DFT results

According to HSE, AgMgZn₂ [P4/mmm] has a calculated band gap of 0.00 eV.
According to DD-PBE0, Cu₂S₃Si [Imm2] (-2.25% biaxial strain in the (010) plane) has a calculated band gap of 1.29 eV. In experiments on unstrained Cu2S3Si (Cc), the band gap is 2.56 eV (powder).
At the r²SCAN level, CuO₃Ta [C2/m] shows a calculated band gap of 1.79 eV. When CuO3Ta (R-3c) is measured, the band gap is 2.23 eV (powder, diffuse reflectance).
According to DFT-LDA, AuCa₂ [I4/mmm] has a calculated band gap of 0.00 eV.
According to HSE06+D3(BJ), InS₃Sb [Pmn2₁] has a calculated band gap of 1.40 eV.
According to r2SCAN+SOC, AlGaIn₂S₄ [Cm] (+1% biaxial strain in the (010) plane, other dimensions held) has a calculated band gap of 1.34 eV.
According to HSE06+D3(BJ), AsHSi [P3m1] has a calculated band gap of 2.69 eV.
According to HSE, Lu₂O₄Sr [Fd3̄m] has a calculated band gap of 4.93 eV.